First-principles data

As measured, Mn2AlB2 (Cmmm) has an ordered moment of 0.71 μB (for Mn, 1.6 K, neutron powder diffraction). manganese aluminum boride MAB phase was studied in optB88-vdW, where its DOS near E_F (about ±0.2 eV) equals 0.539 states/eV per atom, its electron spin polarization in an energy window around E_F equals 13.22 % and its maximum spin magnetic moment on a single atom equals 0.310 Bohr magnetons.